DFT results

compound; symmetry; case; measured; theory; remark; result
ZnCo4S5; I-4m2; -; -; HSE06; -; calculated minimum direct band gap 2.82 eV
La2NiN2; I4/mmm; double counting: following, bands: r2scan, kelvin: 600; -; r²SCAN+DMFT at 600 K; -; minimum of the magnetic-ion character at the VBM and at the CBM (DMFT, 0 if gapless or if the gap is set by a wide band) 0.00 %
CuNi3O4; I4/mmm; -; -; HSE06; -; "maximum magnetic moment on an individual atom 1.68 μ_B; saturation magnetisation μ_0M_s 0.00 T"
LiFe3Co3AsP3; P-6m2; -; -; r²SCAN; -; net magnetization 0.00 Bohr magnetons per atom
Mn6W2O9; P-31m; -; -; r²SCAN+U; -; "ρ 7.16 g cm⁻³; E_compound − E_competing phases 154 meV atom⁻¹"
Sr3Ti2ReO9; P-3m1; -; -; r²SCAN+U; -; "modulus of rigidity (G) 110 GPa; elastic modulus 276 GPa"
Cu8Bi; P3; -; -; r²SCAN; -; ΔHf 0.03 eV/atom
AgNbF6; Fm-3m; -; -; r²SCAN; -; E_compound − E_competing phases 16 meV atom⁻¹
Ba2YGaTe5; Cmc21; -; band gap = 1.08 eV (powder, diffuse reflectance); r²SCAN; -; calculated electronic band gap 0.78 eV
Bi3GaTe6; P-3m1; -; -; r²SCAN+rVV10; -; net magnetization 0.00 Bohr magnetons per atom
K3Mn5Al2TiO16; P-1; -; -; r²SCAN+rVV10; -; "ρ 3.85 g cm⁻³; E_compound − E_competing phases 34 meV atom⁻¹; cohesive energy per atom 5.37 eV/atom"
NiSnSb2S6; P21/c; -; -; r²SCAN+rVV10; -; ΔHf -0.41 eV/atom
SmAgUO5; P21/c; -; -; r²SCAN; -; volume per atom 15.0 Å³/atom
W3Ge2; I4/mmm; -; -; r²SCAN; -; "ρ 15.04 g cm⁻³; E_compound − E_competing phases 122 meV atom⁻¹; cohesive energy per atom 6.21 eV/atom; DOS at the Fermi level 0.38 per eV per atom"
WTeO6; Imma; (011) face; -; r²SCAN; may be polar; surface energy 0.80 J/m²
BaLa2Ga2As4; P-1; -; -; r²SCAN; -; ΔHf -1.19 eV/atom
BaCr5Fe3; P4/nmm; -; -; r²SCAN; -; "ρ 5.82 g cm⁻³; E_compound − E_competing phases 295 meV atom⁻¹; cohesive energy per atom 3.42 eV/atom; DOS at the Fermi level 0.67 per eV per atom"
MgZn4Te5; R3m; light: 520, lifetime: 1, gap: G0W0, bands: semilocal; -; G₀W₀@r²SCAN, with r²SCAN's spin-orbit correction; -; calculated absorber band gap in the cell 2.45 eV
Fe4Pt5; I4/mmm; -; -; r²SCAN; the magnetic order is undecided; "maximum magnetic moment on an individual atom 3.34 μ_B; saturation magnetisation μ_0M_s 1.36 T; magnitude of the spin polarisation P at the Fermi energy 52 %; lowest energy among non-FM spin configurations, referenced to FM 2 meV per magnetic atom"
La2CuNiO5; C2/c; -; -; r²SCAN+U; -; "ρ 6.82 g cm⁻³; E_compound − E_competing phases 56 meV atom⁻¹"
Cu6Sn; P312; -; -; r²SCAN; -; ΔHf 0.03 eV/atom
Mn3PtH; P-4m2; -; -; r²SCAN; -; volume per atom 12.0 Å³/atom
Co3Bi; P4/nmm; -; -; r²SCAN+rVV10; -; ΔHf 0.17 eV/atom
MgMn2N2; C2/m; -; -; r²SCAN; -; ΔHf -0.70 eV/atom